r²SCAN gives monoclinic Na2Ti4O9 (sodium tetratitanate) (No. 12) a formation energy of -3.07 eV/atom. r²SCAN gives monoclinic Mg2S3Sc (No. 12) a formation energy of -1.73 eV/atom. r²SCAN predicts that rhombohedral CdF6Na2Zn (No. 148) has a formation energy of -2.69 eV/atom. r²SCAN predicts that orthorhombic Si4Th3 (No. 71) has a formation energy of -0.68 eV/atom. r²SCAN predicts that Ba2CaBr6 (P-62m) has a formation energy of -2.44 eV/atom. r²SCAN+rVV10 gives tetragonal BeBr5Cs2In (No. 140) a formation energy of -1.47 eV/atom. r²SCAN gives monoclinic N3Na3W (No. 9) a formation energy of -0.61 eV/atom. In experiments on it, the formation enthalpy is -358.7 kJ/mol (high-temperature calorimetry). r²SCAN gives KOCN (Amm2) a formation energy of -1.06 eV/atom. r²SCAN+rVV10 predicts that trigonal C6Ca2P (No. 164) has a formation energy of -0.46 eV/atom. LDA predicts that cubic Cs2O6UZr (No. 225) has a formation energy of -3.07 eV/atom. r²SCAN predicts that tetragonal AlHgInS4 (No. 82) has a formation energy of -0.80 eV/atom. r²SCAN gives cubic HfS2 (hafnium disulphide) (No. 227) a formation energy of -1.79 eV/atom. r²SCAN+rVV10 predicts that tetragonal Hf2TaTe2 (No. 139) has a formation energy of -0.64 eV/atom. r²SCAN+rVV10 predicts that rhombohedral AgCaF3 (No. 161) has a formation energy of -2.95 eV/atom. rev-vdW-DF2 gives Ag2SeO3 (P31m) a formation energy of -0.41 eV/atom. Experimentally, Ag2SeO3 (P21/c) has a formation enthalpy of -365 kJ/mol. r²SCAN predicts that cubic CCr3Zn2 (No. 213) has a formation energy of -0.01 eV/atom.